Computed values

C₄H₈N₂Se₄ (space group C2/m) by r²SCAN+D3(BJ) -> mean distance from the Se site to its first shell of neighbours 1.842 Å
MoNbW (space group C2/m), at 16 GPa by r2SCAN -> lattice constant a 9.424 Å, lattice constant b 4.441 Å, lattice constant c 5.457 Å, density 13.27 g/cm³, mean distance to the nearest neighbour 2.708 Å, shortest distance from W to another atom 2.701 Å
fluorite-type NiSi₂, +1.5% biaxial strain in the (001) plane by PBEsol -> volume 13.2 Å³/atom [experiment: unstrained NiSi2 (Fm-3m): volume = 13.17 Å³/atom (diffraction)]
RbV2S2O (space group P4/mmm) by HSE06 -> formation energy -1.86 eV/atom
Al₃MnSi₂Y₃ (space group P6̄2m) by PBEsol -> magnetic moment 0.21 μB/atom
Mg₆O₈Ti (space group Fm3̄m) by HSE06 (remark: doubtful) -> electron effective mass 2.78 m_e
BaFeO₆ScSr (space group F4̄3m) by MACE-MPA-0 (machine-learned potential) -> volume 13.3 Å³/atom
NbPt₃ (space group I4/mmm), +1.2% biaxial strain in the (001) plane by r2SCAN (remark: doubtful: the average over energy may be far from the value at the Fermi level itself, and can even change the other way) -> density of states within about 0.2 eV of the Fermi level 0.463 states/eV per atom
FePTa₄ (space group P4/mcc), +2.4% biaxial strain in the (001) plane by r2SCAN -> theoretical band gap 0.00 eV
La4Sc4Ge4CN (space group Cmmm), +2.4% uniaxial strain along [100] by PET-OMat-S (machine-learned potential) -> energy relative to the unstrained cell 6.584 meV/atom, uniaxial stress, positive in tension 3.788 GPa
Si3C4 (space group C2/m) by r2SCAN -> mean distance from the Si site to its first shell of neighbours 1.887 Å
C₂H₆Cl₅TaTe (space group Cmc2₁) by SevenNet-0+D3(BJ) (machine-learned potential) -> formation energy -0.73 eV/atom
TaTiCo3Al3 (space group Pmm2) by PBEsol -> lowest optical phonon at the zone centre (negative if imaginary) 46.13 cm⁻¹
Cu₄Ti₃ (space group I4/mmm), -0.75% uniaxial strain along [110] by SOGGA -> theoretical band gap 0.00 eV
CdMg₃O₄ (space group Cmmm) by r2SCAN (remark: doubtful) -> hole mass (harmonic mean over directions) 1.027 m_e
Ge₄TiYZr₄ (space group P4/m) by r2SCAN -> elastic constant C33 183.0 GPa, elastic constant C44 86.20 GPa, Poisson's ratio (Hill average) 0.242, longitudinal speed of sound in a polycrystal 5.670 km/s, transverse speed of sound in a polycrystal 3.309 km/s, elastic Debye temperature 404.9 K
Cd2Zn3Se5 (space group I-4m2), +3.6% biaxial strain in the (001) plane, other dimensions held by HSE06 -> electron effective mass 0.11 m_e
InPo₂Y (space group R3̄m) by PBEsol -> bulk modulus 33 GPa
O₄SiSn (space group P321) by PBEsol -> hole mass (harmonic mean over directions) 1.414 m_e, energy relative to the P63 order 1.206 meV/atom
Au₆Ge₅In₂Sn₃Sr₄ (space group Fmm2) by HISS -> theoretical band gap 0.00 eV
Mg2SnSiAs4 (space group I-4), -2% biaxial strain in the (100) plane by PET-MAD-S 1.6 (machine-learned potential) -> energy relative to the unstrained cell 5.119 meV/atom, mean in-plane stress, positive in tension -1.650 GPa
Sc2MnCuC (space group P4/mmm) by LDA (remark: not the ground state) -> magnetic moment 0.00 μB/atom
GaInLi₂Se₄ (space group I4̄2m) by HSE06 (remark: doubtful: it relaxed to a cell whose proportions differ from the given one's by over 8%) -> formation energy -0.89 eV/atom
B₂Co₂Y (space group I4/mmm) by LDA -> volume 11.2 Å³/atom [experiment: volume = 11.84 Å³/atom (diffraction)]
CNNa (space group Cc), at 0.5 GPa by HSE06 -> volume 16.3 Å³/atom
Co₃Sn₄ (space group C2/m), no spin by EV93 -> density of states within about 0.4 eV of the Fermi level 0.988 states/eV per atom
Pb2TiBiSe6 (space group R-3), -3% biaxial strain in the (0001) plane by SevenNet-l3i5 (machine-learned potential) -> volume 27.7 Å³/atom
Pd5SnPb (space group P4/mmm), +1% uniaxial strain along [001], other dimensions held by r2SCAN -> density of states within about 0.2 eV of the Fermi level 0.257 states/eV per atom, energy relative to the unstrained cell 0.960 meV/atom, uniaxial stress, positive in tension 1.720 GPa
Cd₄SeTe₃ (space group P4̄3m), +1.6% biaxial strain in the (001) plane, other dimensions held by PBEsol+D3 -> theoretical smallest direct gap 0.363 eV
Co₄TaTi₃ (space group R3̄m) by PET-OMat-S (machine-learned potential) -> formation energy -0.32 eV/atom
Ni5In3 (space group Cmmm), +1.6% biaxial strain in the (010) plane by HSE06 -> volume 14.1 Å³/atom
Bi₂GaIS₄ (space group C2/m) by PET-MAD-S 1.6 (machine-learned potential) -> volume 26.6 Å³/atom